Crystal	Space group	Case	Theory	Remark	Result	measured
CuPt-ordered InGaP2	-	biaxial ε∥ = -2%, (0001) plane	HSE06@PBE	-	calculated direct band gap 1.372 eV	unstrained InGaP2 (CuPt-ordered, R3m): band gap 1.8 eV (298 K, spontaneously ordered sample, approximate value)
triclinic Si3GeN4SeO	P1, triclinic	P1-ordered, unlike-pair fraction 54%	DFT-PBEsol	-	total energy minus that of the P1 configuration in which 46% of pairs are unlike 64.18 meV atom⁻¹	-
rhombohedral silicon carbide	R-3m, rhombohedral	uniaxially strained by -1.6% along [11-20]	AM05	-	lowest zone-centre optic mode frequency (negative when imaginary) 189.7 cm-1	-
hexagonal KSr2AsI2	P-6m2, hexagonal	-	rSCAN	-	harmonic mean of the directional hole effective masses 0.988 m0	-
orthorhombic stannous bromide	Pnma, orthorhombic	biaxial ε∥ = -2.4%, (001) plane	vdW-DF-C09	-	conduction-band effective mass 0.74 m0	-
orthorhombic SiGe	Pmma, orthorhombic	biaxial ε∥ = +2.4%, (100) plane	r2SCAN+rVV10	-	elastic strain energy 15.00 meV atom⁻¹; average in-plane stress (σxx + σyy)/2 (tensile > 0) 4.548 GPa	-
orthorhombic SnGeO4	Cmmm, orthorhombic	-	HSE03	-	calculated bandgap 2.2 eV	-
hafnium dioxide	-	ultrathin sheet	DFT-PBE	-	calculated direct band gap 5.143 eV	-
orthorhombic LiAgS2	Pnnm, orthorhombic	-	DFT-PBEsol	without LO-TO splitting	highest-frequency Γ mode without LO–TO splitting 327 cm-1	-
rhombohedral MoSn3S8	R-3m, rhombohedral	-	rev-vdW-DF2	doubtful: differences from other cells or methods may come from unequal k-meshes, smearings or other settings	D(E) averaged from about 0.4 eV below to about 0.4 eV above EF 0.417 states/eV per atom; spin polarization around the Fermi energy 26.35 %; maximum site-projected spin moment 1.048 Bohr magnetons	-
monoclinic GeSi3O8	C2, monoclinic	-	optB88-vdW	-	conduction-band effective mass 0.57 m0	-
orthorhombic V2HfMoS8	Cmmm, orthorhombic	-	DFT-PBE	-	density 4.538 g cm⁻³; ⟨dNN⟩ 2.356 Å; length of lattice vector a 8.245 Å; lattice parameter b 8.333 Å; c 6.740 Å; ⟨dNN⟩ (S site, 3-fold coordination) 2.410 Å	-
AlBNSb	P-6m2	-	DFT (LDA)	without LO-TO splitting	highest-frequency Γ mode without LO–TO splitting 951 cm-1	-
tetragonal Au3AsSe4	I-42m, tetragonal	-	vdW-DF-C09	-	enthalpy of formation 0.3 eV per atom	-
trigonal GeSiC2	P3m1, trigonal	-	revPBE	doubtful	conduction-band effective mass 0.33 m0	-
VS2	-	sheet, +1.5% uniaxial strain in its plane, at right angles to a shortest lattice vector	DFT (LDA)	-	magnetic moment per atom 0.2 μB per atom	-
BaCaFeH6	F-43m	-	DFT (r2SCAN)	-	enthalpy of formation -0.5 eV per atom	-
tetragonal Mg3Cd2O5	I4/mmm, tetragonal	-	LAK	-	calculated bandgap 1.8 eV	-
SiO2	Cmcm	-	hybrid DFT (HSE06)	-	calculated bandgap 7.2 eV	SiO2 (amorphous): band gap 8.8 eV (photoconductivity threshold taken as the gap)
orthorhombic CdZnSSe	Pmm2, orthorhombic	biaxial ε∥ = +1%, (010) plane	DFT-PBEsol	-	elastic strain energy 1.391 meV atom⁻¹; average in-plane stress (σxx + σyy)/2 (tensile > 0) 1.047 GPa	-
hexagonal Ir3Co3Al2	P-6m2, hexagonal	-	DFT (LDA)	doubtful	enthalpy of formation -0.3 eV per atom	-
rhombohedral BFO	-	1.5 GPa	DFT-PBE	-	magnetic moment per atom 0.0 μB per atom	BiFeO3 (perovskite): saturation moment per atom 0.01 μB (in a saturating field, 5 K, weak ferromagnetism of canted antiferromagnet, epitaxial film, SQUID magnetometry)
orthorhombic Bi2TiAlO6	Amm2, orthorhombic	uniaxially strained by +1% along [010]	SevenNet-0 (machine-learned potential)	-	cell volume per atom 12 Å^3/atom	-
rhombohedral bismuth(III) telluride	R-3m, rhombohedral	-	GFN1-xTB (tight binding)	-	cell volume per atom 30 Å^3/atom	volume 33.95 Å³/atom (diffraction)
MnRhPdSn	F-43m	at 15 GPa	LAK	-	D(E) averaged from about 0.2 eV below to about 0.2 eV above EF 0.522 states/eV per atom; average Fermi velocity 6.010 10⁵ m/s; spin polarization around the Fermi energy -26.76 %; maximum site-projected spin moment 3.986 Bohr magnetons	-
trigonal NaFe2O3	P-3m1, trigonal	uniaxially strained by +1.5% along [1-100]	DFT-PBEsol	not the ground state; doubtful	D(E) averaged from about 0.2 eV below to about 0.2 eV above EF 0.406 states/eV per atom; spin polarization around the Fermi energy -80.34 %	-
rhombohedral NaLiNb2O6	R3, rhombohedral	[0001]–[11-20] shear strain: +0.75%	PBE0	-	calculated bandgap 5.3 eV	-
rhombohedral Ge3SiO8	R-3, rhombohedral	biaxial ε∥ = -2.4%, (0001) plane	DFT-PBEsol	-	cell volume per atom 8 Å^3/atom	-
orthorhombic B3N2P	Imm2, orthorhombic	-	mBJ	-	calculated direct band gap 1.700 eV	-
cubic MnCoSn2	Fm-3m, cubic	biaxial ε∥ = -1.6%, (111) plane	WC	not the ground state	magnetic moment per atom 0.8 μB per atom	-
orthorhombic Ta3Nb3Sn2	Pmm2, orthorhombic	uniaxially strained by -1% along [100]	PET-OMat-S (machine-learned potential)	-	cell volume per atom 19 Å^3/atom	-
hexagonal La2Pd4Ga3Al3	P6/mmm, hexagonal	-	PET-OMat-S (machine-learned potential)	-	compression modulus 101 GPa	-